Computed values

| Compound | Space group | Functional | Result | measured |
|---|---|---|---|---|
| BaCO3 | R3m, no. 160 | G0W0@r2SCAN (with r2SCAN's spin-orbit coupling added) | calculated direct QP gap (G₀W₀+SOC) 7.94 eV; smallest vertical gap minus band gap by single-shot GW including spin-orbit effects 0.20 eV | - |
| Li2Rh3Ge | R-3m, no. 166 | r2SCAN meta-GGA | ρ_calc 7.15 g/cm³; energy relative to competing phases 267 meV/atom; cohesive energy 4.13 eV per atom; total DOS at the Fermi energy 0.59 per eV per atom | - |
| Na3SbO4 | P2/c | r2SCAN+rVV10 | net spin moment 0.00 Bohr magnetons per atom | - |
| ZrTi2Mo2 | I4/mmm | DFT-LDA | V/N 16.3 Å³ per atom | - |
| Cs4CdC16 | P-3m1, no. 164 | r2SCAN meta-GGA | ρ_calc 2.68 g/cm³; energy relative to competing phases 46 meV/atom; total DOS at the Fermi energy 0.23 per eV per atom | - |
| ThGe | Cmcm | r2SCAN meta-GGA | V/N 26.1 Å³ per atom | ThGe (Fm-3m): volume 27.45 Å³/atom (diffraction) |
| Hf(CN2)2 | C2/c, no. 15 | r2SCAN meta-GGA | electronic contribution to the dielectric constant 4.04; lowest zone-center optical phonon frequency 95 cm^-1; max. Gamma-point phonon frequency (incl. LO/TO splitting) 2292 cm^-1 | - |
| KBO2 | R-3c, no. 167 | GW (G0W0@r2SCAN) | calculated Eg 7.75 eV | - |